Ir2InSi2 (I4/mmm, no. 139) | DFT (r2SCAN) | bulk modulus B 166 GPa
Ba6Ni5O15 (R32, no. 155) | r2SCAN+U | bulk modulus B 109 GPa
BaRuIrO6 (P312, no. 149) | DFT (r2SCAN) | bulk modulus B 98 GPa
LaNi2GeP (I4mm) | DFT (r2SCAN) | bulk modulus B 118 GPa
Y2Ag2In (P4/mbm) | DFT (r2SCAN) | bulk modulus B 73 GPa
Sc6AgTe2 (Pnma, no. 62) | DFT (r2SCAN) | bulk modulus B 71 GPa
ordered Ba0.5Ca0.5AuGe (P-3m1, no. 164) | DFT (r2SCAN) | bulk modulus B 62 GPa
ScPdSn (P-62m) | DFT (r2SCAN) | bulk modulus B 114 GPa
BaSr2Zn3 (P4/mmm, no. 123) | DFT (r2SCAN) | bulk modulus B 26 GPa
TiFeRuAl (F-43m, no. 216) | DFT (r2SCAN) | bulk modulus B 181 GPa
Y4ZnAl3 (P4/mmm) | DFT (r2SCAN) | bulk modulus B 66 GPa
Zr4RhGe (I422, no. 97) | DFT (r2SCAN) | bulk modulus B 130 GPa
Na4P2O7 (P212121, no. 19) | DFT (r2SCAN) | bulk modulus B 50 GPa
AlF3 (Cmcm, no. 63) | DFT (r2SCAN) | bulk modulus B 50 GPa [observed: AlF3 (R-3c): bulk modulus 53.06 GPa (powder, 295 K, diamond-anvil X-ray diffraction)]
InSiS3 (C2/m) | r2SCAN+rVV10 | bulk modulus B 34 GPa
La2Pd3PtGe4 (P-4m2, no. 115) | DFT (r2SCAN) | bulk modulus B 120 GPa